compound  symmetry  system  functional  mean atomic volume [Å³/atom]  experiment
Be3MnRbAs3  P4mm  -  r²SCAN+rVV10  18.8  -
BiAu2Cs5  C2/m  spin polarisation off  PBE  57.5  -
N2S4O2  P-1  -  r²SCAN+D4  18.5  -
Al2Cr2V3C3  R-3m  spin polarisation off  r2SCAN  10.9  -
Cu3NaS2  C2/m  -  HSE06  17.9  -
AuCs5P2  P63/mmc  -  r²SCAN+rVV10  39.4  -
CrNaH4  Cm  -  r2SCAN  10.2  -
BeP2O6  C2/m  -  r²SCAN+rVV10  15.3  BeP2O6 (P21/c): volume = 11.51 Å³/atom (diffraction)